First-principles data

crystal; symmetry; system; theory; result; measured
Pt2BaLi2; No. 139; (103) surface; r2SCAN; E_surf 0.72 J/m2; -
LiClO3; C2/m; -; r²SCAN+rVV10; average volume per atom 13.9 Å³ per atom; -
Mg ZIF with CN at position 2 and H at 4 and 5; -; -; our DFT code (rVV10); "static relative permittivity 3.06; D_calc 0.817 g/cc; largest included sphere diameter 10.3 Å"; -
SnSe, doped with 10^16.3 cm⁻³ Na, grown at 700 °C with anion share 1; -; -; VASP (PBEsol with hybrid band edges); "log₁₀ of the free-hole density n_h in cm⁻³ 19.75; acceptor level measured from the valence-band edge 0.00163 eV; chemical-potential supersaturation -0.983 eV"; -
AgPd2Re2; No. 139; -; r2SCAN; theoretical band gap E_g 0.00 eV; -
TiAsS; No. 71; -; PBE; average volume per atom 16.9 Å³ per atom; -
Mg3Na2K2H10; No. 139; ion: Na, by: vacancy; the learned potential PET-MAD (on structures that it relaxed and DFT didn't); MLIP energy barrier for sodium migration via the vacancy mechanism 0.28 eV; -
silver bismuth tetraiodide; No. 10; -; HSE06; theoretical band gap E_g 1.86 eV; AgBiI4 (rudorffite, hexagonal setting, R-3m): band gap 1.72 eV (powder, UV-vis diffuse reflectance)
lithium metaborate; No. 122; (110) surface; r2SCAN; IP 6.80 eV; -
Ge: the Ge(001) surface with 3 P and 3 H added, structure aaebde; -; -; our DFT code (PBEsol); energy relative to the starting structure -0.10 eV; -
CdInBr3; Pnma; -; r²SCAN+rVV10; "ε_STH − ε_VBM 1.30 eV; self-trapping energy E_ST of a hole 0.37 eV"; -
Ca3BN3; No. 123; -; the study of doping limits (r²SCAN, against HSE06's band edges); "E_pin(p-type) − E_VBM -0.10 eV; E_CBM − E_pin for n-type doping -0.82 eV"; -
Hg4SiSe6; No. 9; -; HSE06; theoretical direct band gap 0.73 eV; -
PbMgLi2; No. 225; -; r2SCAN; magnetic moment per atom 0.00 μ_B/atom; -
AlZrPt2; No. 194; -; r2SCAN; magnetic moment per atom 0.00 μ_B/atom; -
half-Heusler TiFeTe; -; (100) surface, spin-restricted; r²SCAN+rVV10; work function 3.31 eV; -